At the GGA-PBEsol level, BaPb₂Zr₃O₉ (barium lead zirconium oxide) (Amm2) (+3% [100] uniaxial strain, lateral dimensions fixed) shows a calculated band gap Eg of 2.99 eV.
According to GGA-PBEsol, CaCo₄O₈ (calcium cobalt oxide) (R-3m) (-1% [0001] uniaxial strain) (remark: doubtful) has an average DOS within approximately ±0.4 eV of the Fermi level of 0.559 states/eV per atom.
According to SevenNet-l3i5 (machine-learned potential), YScAlN₃ (yttrium scandium aluminum nitride) (P3m1) has a mean atomic volume of 11.6 Å^3/atom.
At the PBE+U level, Cu2CoF5 (C2/c) shows a highest spin magnetic moment among all atomic sites of 2.790 μ_B.
At the GGA-PBEsol level, ordered Si₀.₅Ge₀.₅ (P6₃/mmc) shows an average DOS within approximately ±0.2 eV of the Fermi level of 0.366 states/eV per atom, a Fermi-surface average of vF of 11.02 10⁵ m/s, an isotropic shear modulus μ (Hill approximation) of 28.65 GPa, an isotropic Young's modulus in the Voigt–Reuss–Hill (VRH) scheme of 77.04 GPa, a total-energy difference E − E_Cm of 258.8 meV/atom and a Poisson's ratio (Voigt–Reuss–Hill average) of 0.344.
According to GGA-PBEsol, MoNiCuAl intermetallic (Pmmm) (-1% (001) biaxial strain) has a mean atomic volume of 12.7 Å^3/atom.
At the DFT-LDA level, Sr₂InNbO₆ (strontium indium niobium oxide) (Fm-3m) shows a mean atomic volume of 13.3 Å^3/atom. As measured, Sr2InNbO6 (P21/c) has a volume of 13.35 Å³/atom (diffraction).
According to GGA-PBE, Sn₂PbSi (tin lead silicide) (R3m) (with the lattice vectors of Sn₂GeSi) has a calculated band gap Eg of 0.00 eV.
At the LDA (VWN) level, ordered Cs₀.₅K₀.₅Br (P-3m1) (+1.5% (0001) biaxial strain) shows a calculated Eg^dir of 3.984 eV.
At the GGA-PBEsol level, Ru₂B₃ (ruthenium boride) (P6₃/mmc) shows a mean atomic volume of 9.2 Å^3/atom. Experimentally, it has a volume of 9.36 Å³/atom (diffraction).
According to GFN1-xTB (tight binding), C5 Mo1 Si4 (P3m1) (+3% [0001] uniaxial strain) has an average DOS within approximately ±0.2 eV of the Fermi level of 0.340 states/eV per atom, a ΔE vs. the undeformed cell of 10.15 meV/atom and a uniaxial stress σ (positive in tension) of 7.655 GPa.
According to GGA-PBEsol, Y3ScIn4B4N12 (P3m1) has an E_f of -0.47 eV per atom.
At the GGA-PBE level, rutile VO₂ shows a mean atomic volume of 10.0 Å^3/atom. Experimentally, it has a volume of 9.77 Å³/atom (diffraction).
At the PBE+D4 level, Al3 Ga4 N4 Sb3 (Cm) shows an E_f of -0.33 eV per atom.
At the GGA-PBEsol level, ZnMnTe₂ (zinc manganese telluride) (Pmmm) shows a largest Zn–ligand distance in the first coordination shell of 2.836 Å.
At the GGA-PBEsol level, Li₂FeNi₃O₈ (lithium iron nickel oxide) (R-3m) (+3% [0001] uniaxial strain, lateral dimensions fixed) (remark: doubtful) shows a ΔE vs. the undeformed cell of 6.399 meV/atom and a uniaxial stress σ (positive in tension) of 7.910 GPa.
At the Stillinger-Weber (force field) level, ordered Cd₀.₂₅Hg₀.₂₅Zn₀.₅S (P3m1) (remark: without LO-TO splitting) shows a top zone-centre optical mode of 449 cm^-1.
At the GGA-PBEsol level, 19H-SiC (P3m1) (+1.5% [0001] uniaxial strain) shows a mean atomic volume of 10.5 Å^3/atom. In the lab, unstrained SiC (P3m1) shows a volume of 10.34 Å³/atom (diffraction).
At the GGA-PBEsol level, GeSiO4 (C2221) (+1% uniaxial strain along [001]) shows a largest O–ligand distance in the first coordination shell of 1.742 Å and an average lateral strain of -0.030 %.
At the r²SCAN level, ordered Mg₀.₅Zn₀.₅SnO₃ (R3) shows an electron band mass of 0.28 m_0.
At the PET-MAD-S 1.6 (machine-learned potential) level, HfZrN2 (P-6m2) shows an E_f of -1.95 eV per atom.
According to PET-OMat-S (machine-learned potential), Ruddlesden-Popper Sr3Fe2O6 (I4/mmm) (-1.2% biaxial strain in the (110) plane) has a ΔE vs. the undeformed cell of 3.199 meV/atom and an average in-plane stress (tensile positive) of -2.992 GPa.
At the GGA-PBEsol level, ordered W₀.₅Mo₀.₅SiC₂ (P3m1) (P3m1 ordering, 10% unlike pairs) shows a mean atomic volume of 11.4 Å^3/atom.
According to PBE+D3(BJ), Ge1 Se6 Sn2 (P-31m) (at 3 gigapascals) has a lowest optical phonon frequency at Γ (imaginary shown as negative) of 41.55 cm^-1.
According to GLLB-SC, orthorhombic MgGeN₂ (Pna2₁) (+3% [010] uniaxial strain) has an electron band mass of 0.28 m_0.
According to GGA-PBEsol, InAs (indium arsenide) (-2.4% (001) biaxial strain) (remark: without LO-TO splitting) has a top zone-centre optical mode of 223 cm^-1. In the lab, unstrained InAs (F-43m) shows a highest zone-centre phonon of 216.3 cm⁻¹ (Raman line scan).
According to GGA-PBEsol, Ni₆AuCu₂Sn₃ intermetallic (P-3m1) has a mean atomic volume of 13.3 Å^3/atom.
At the DFT-LDA level, CdSnBr₆ (cadmium tin bromide) (R3) shows a mean atomic volume of 28.3 Å^3/atom.
According to GGA-PBEsol, SnO₂ (tin oxide) (C2/c) has a mean atomic volume of 16.1 Å^3/atom. As measured, SnO2 (P42/mnm) has a volume of 11.92 Å³/atom (diffraction).
According to GGA-PBEsol, WMo₂ intermetallic (P-3m1) has a lowest optical phonon frequency at Γ (imaginary shown as negative) of 178.2 cm^-1.
At the GGA-PBEsol level, orthorhombic InS (-0.75% (001) biaxial strain) shows a largest In–ligand distance in the first coordination shell of 2.760 Å and a strain perpendicular to the (001) plane of 0.416 %.
At the SCAN level, W₃Ni intermetallic (Pm-3m) (remark: doubtful: it includes the strain energy of another functional's geometry) shows an E_f of 0.24 eV per atom.